DFT results

Compound, Space group, System, measured, Theory, Remark, IP [eV]
ordered In0.5Ga0.5Se, #186, "atomically thin sheet, number of layers: 3", -, HSE06@PBE, doubtful, 5.6
BiCs5Sb2Sr2(100) surface, #107, film 12.0 angstroms in thickness, -, GGA-PBEsol, -, 2.2
ordered LiCl0.6Br0.4(11-20) surface, #166, film 5.4 angstroms in thickness, -, GGA-PBE, -, 6.1
ordered TiSn0.5Ge0.5O4(010) surface, #71, film 9.8 angstroms in thickness, -, r²SCAN, -, 7.8
SnPb3Se2Te2, C2/m, "(100) surface, 14.4 Å film", -, GGA-PBE, -, 3.9
CdHgTe3Zn(100) surface, #44, film 6.7 angstroms in thickness, -, DFT-LDA, -, 5.2
wurtzite ZnO, P63mc, "(10-10) surface, 11.4 Å film", ionisation energy = 8 eV ((10-10) face), PBE0@PBE, -, 7.8
BeZnO2, I-42d, "(110) surface, 4.6 Å film", -, HSE06@PBE, -, 7.6
ordered InAs0.5Sb0.5(11-20) surface, #156, film 4.5 angstroms in thickness, -, DFT-LDA, -, 5.4
Al2AsGaP2(11-20) surface, #156, film 7.8 angstroms in thickness, -, r²SCAN, -, 5.8
BaN2Si(001) surface, #64, film 3.8 angstroms in thickness, -, GGA-PBE, -, 2.6
HfO4Sn, -, "slab cut parallel to the (010) plane, ~7 Å thick ({100} of the parent tetragonal lattice), outermost O replaced by Se", -, PW91, -, 5.8
ordered Hf0.5Zr0.5SnS4, #6, "atomically thin sheet, number of layers: 2", -, optB88-vdW, -, 7.0
ordered Sc0.5In0.5N(110) surface, #123, film 9.1 angstroms in thickness, -, HSE, -, 4.2
Ge3Si2Sn(010) surface, #44, "film thickness: 18.2 Å, termination: H", -, HSE06@PBE, -, 4.4
Hf2SSe3, Pm, "sheet, 3 layers", -, rev-vdW-DF2, doubtful, 5.8